Calculated properties

At the HSE06+D3(BJ) level, C6H2B2F2Se4 (P-1) shows a computed band gap of 3.9 eV. At the r2SCAN+D3(BJ) level, NbMo2S3Se3 (P3m1) (+0.5% uniaxial strain along [1-100]) shows a mean lateral strain ε_lat of -0.119 %. According to rev-vdW-DF2, Pd2GeS6 (C2/m) has a mh* (harmonic average over directions) of 0.907 m_0 and a median optical transition energy of 2.254 eV. According to vdW-DF-cx, stannite Cu2CoSnSe4 (remark: doubtful: it includes the strain energy of another functional's geometry) has a formation energy per atom of -0.2 eV/atom. At the PBEsol level, Au3Cu (Pm-3m) shows a bulk elastic modulus of 174 GPa. According to LDA, rubidium thallium gold hydride (Rb2TlAuH6) (Fm-3m) has a computed band gap of 0.0 eV. At the MGGAC level, MoCo (Pm-3m) (remark: not the ground state) shows a mean density of states in a window of roughly ±0.2 eV centred on EF of 0.776 states/eV per atom, a mean Fermi velocity ⟨vF⟩ of 5.156 10⁵ m/s, a degree of spin polarisation around EF of 16.89 % and a largest on-site spin moment of 1.845 Bohr magnetons. According to LDA, intermetallic PtPd2Zn6 (C2/m) ((001) biaxial strain, ε = -1.5%) has a computed band gap of 0.0 eV. According to PBEsol, Ga5AlAs4Sb2 (P3m1) has a formation energy per atom of -0.2 eV/atom. At the LDA level, intermetallic TiNbZn4 (F-43m) (-4.5% biaxial strain in (001), no Poisson relaxation) shows a mean density of states in a window of roughly ±0.2 eV centred on EF of 1.033 states/eV per atom. At the PET-MAD-S 1.6 (machine-learned potential) level, powellite (CaMoO4) shows a V/N of 13 Å3/atom. In the lab, CaMoO4 (I41/a) shows a volume of 12.98 Å³/atom (diffraction). According to N12, chromium cobalt sulfide (CrCo3S6) (R-3) has a magnetic moment per atom of 0.1 Bohr magnetons per atom. According to PBEsol, intermetallic PdCoCu4 (Pmmm) has a mean density of states in a window of roughly ±0.2 eV centred on EF of 0.814 states/eV per atom, a degree of spin polarisation around EF of -56.18 %, a largest on-site spin moment of 1.479 Bohr magnetons, a magnetocrystalline anisotropy energy (positive for an easy axis) of -0.015 meV atom⁻¹, a MAE per unit volume (positive for easy-axis anisotropy) of -0.203 MJ/m³ and a local orbital moment on the most magnetic species of 0.116 Bohr magnetons. At the PBEsol level, intermetallic Fe2PtAgNi4 (P4/mmm) shows a bulk elastic modulus of 208 GPa. At the HSE06 level, Cu3AgCd2Si2Se4Te4 (C2) (lattice parameters set to Cu3AgCd2Si2S4Te4 values) shows a computed band gap of 1.3 eV. At the optB88-vdW level, RbAlSe2O8 (P-3m1) (under an applied pressure of 12 GPa) (remark: doubtful) shows a mh* (harmonic average over directions) of 2.457 m_0. According to SCAN0, sodium lithium rhodium selenide (NaLi2Rh3Se6) (R-3) (lattice parameters set to NaLi2Rh3S6 values) has a computed band gap of 2.2 eV. According to WC, TiSiC2 (P6_3mc) has a formation energy per atom of -0.1 eV/atom. According to PET-OMAD-S (machine-learned potential), Pt2CoPdNi4Si4 (Amm2) has a ΔE relative to the I4mm configuration of -5.342 meV atom⁻¹. According to PBEsol, TlVS2O8 (C2/m) has a magnetic moment per atom of 0.2 Bohr magnetons per atom. At the HSE06+D3 level, CBr2Se4 (Pna21) (-1.5% uniaxial strain along [010]) shows a computed band gap of 2.5 eV. At the LDA level, CoTeCl (C2/m) shows a V/N of 20 Å3/atom. According to non-SCC DFTB+LJ (tight binding), r-BN (under an applied pressure of 6 GPa) (remark: doubtful) has an electron effective mass m* of 0.78 m_0. According to sX-LDA, platinum sulfide (PtS) (P4_2/m) has a computed band gap of 1.1 eV. As measured, PtS (P42/mmc) has an optical gap of 1.4 eV (at an unstated temperature, by diffuse reflectance). At the r2SCAN-L level, iron palladium arsenide (FePdAs) (P4/nmm) (lattice parameters set to FePdP values) shows a magnetic moment per atom of 0.3 Bohr magnetons per atom. According to MVS, intermetallic MnGa4 (Im-3m) (remark: not the ground state) has a magnetic moment per atom of 0.2 Bohr magnetons per atom. At the TM level, Pb3SiSe (Imma) shows a mean density of states in a window of roughly ±0.2 eV centred on EF of 0.363 states/eV per atom. According to TM, intermetallic NpAlGa (P6/mmm) ((0001) biaxial strain, ε = +2.4%) has a magnetic moment per atom of 1.2 Bohr magnetons per atom. At the HSE06 level, BaIr (R-3m) shows a mean density of states in a window of roughly ±0.2 eV centred on EF of 0.919 states/eV per atom and a mean Fermi velocity ⟨vF⟩ of 4.291 10⁵ m/s. According to MACE-MPA-0 (machine-learned potential), Sr2LiAl7 (P-4m2) has a formation energy per atom of -0.2 eV/atom. At the PBEsol level, RbInAsH (P6_3mc) shows an elastic tensor component C33 of 35.66 GPa, an elastic tensor component C44 of 19.40 GPa, a polycrystalline Poisson's ratio ν (Hill average) of 0.237, a speed of sound (longitudinal, polycrystalline) of 3.494 km s⁻¹, a speed of sound (shear waves, polycrystal) of 2.051 km s⁻¹ and a Debye temperature from elastic constants of 229.6 K. At the HSE06 level, palladium platinum silicide (PdPt2Si4) (R-3m) shows a computed band gap of 0.0 eV.